Computed values

formula; symmetry; measured; functional; average volume per atom [Å³ per atom]
GeSi3; C2/m; -; DFT (LDA); 20.3
ordered Cd₀.₅Zn₀.₅Se; Pmc2₁, orthorhombic; -; DFT-r2SCAN; 25.7
TaNbAs2; Imm2; -; PET-MAD-S 1.6 (machine-learned potential); 17.5
InGa2AlO6; R3; -; MACE-MPA-0 (machine-learned potential); 10.3
K₃Au₃Sb₂; R3̄m, rhombohedral; volume = 29.83 Å³/atom (diffraction); r2SCAN+D3(BJ); 29.5
Bi2Te2S; R-3m; volume = 32.48 Å³/atom (diffraction); MACE-MPA-0+D3(BJ) (machine-learned potential); 30.9
GeSiN₂O; Cc, monoclinic; -; DFT (LDA); 12.7
HfTi₂GeO₈; Pm, monoclinic; -; DFT-PBEsol; 17.0
RbKSeBr₃Cl₃; R3m, rhombohedral; -; r2SCAN+D3(BJ); 29.3
PtPd₂Ni₃Si₃; Amm2, orthorhombic; -; DFT-PBE; 12.8
rhombohedral BaTiO3; R3m; volume = 12.85 Å³/atom (diffraction); MACE-MPA-0 (machine-learned potential); 13.5
Sn₃SiGe₂O₁₂; P2, monoclinic; -; rigid-ion Morse (force field); 18.5